{"formula": "SnSiO4", "sg": "R-3m", "xc": "HSE06@PBE", "calculated band gap [eV]": 4.7}
{"formula": "A-type lutetia", "sg": "P-3m1", "xc": "SCAN", "calculated band gap [eV]": 4.4, "experiment": "Lu2O3 (Ia-3): band gap = 5.79 eV (optical spectra)"}
{"formula": "Ge5Si", "sg": "P3m1", "case": "at 1.5 GPa", "xc": "PBE0", "calculated band gap [eV]": 1.7}
{"formula": "trigonal SnHfSr₂S₆", "sg": "P-3m1", "case": "at p = 4.5 GPa", "xc": "DFT (PBE)", "calculated band gap [eV]": 0.3}
{"formula": "galena (lead(II) sulfide)", "sg": "Fm-3m", "xc": "GW (G0W0@PBE)", "calculated band gap [eV]": 0.6, "experiment": "band gap = 0.39 eV (300 K)"}
{"formula": "orthorhombic Sn₂N₂S", "sg": "Immm", "xc": "revPBE", "calculated band gap [eV]": 0.0}
{"formula": "rhombohedral Sn₂ZnMgO₆", "sg": "R3", "case": "in the unit cell of CdZnSn₂O₆", "xc": "DFT (PBE)", "calculated band gap [eV]": 1.6}
{"formula": "Zr2SSe3", "case": "sheet", "xc": "DFT (PBEsol)", "calculated band gap [eV]": 0.8}
{"formula": "monoclinic GaInScBN₄", "sg": "P2/m", "xc": "WC", "calculated band gap [eV]": 1.2}
{"formula": "hexagonal phosphorus(V) fluoride", "sg": "P6₃/mmc", "case": "in the unit cell of AsF₅", "xc": "rev-vdW-DF2", "calculated band gap [eV]": 7.0}
{"formula": "trigonal Sn₂TiS₆", "sg": "P-3m1", "case": "in the unit cell of TiSn₂Se₆", "xc": "optB88-vdW", "calculated band gap [eV]": 0.4}
{"formula": "rhombohedral ZnBeS₂", "sg": "R3m", "case": "ε_biax = +1% in the (0001) plane", "xc": "DFT-LDA", "calculated band gap [eV]": 2.7}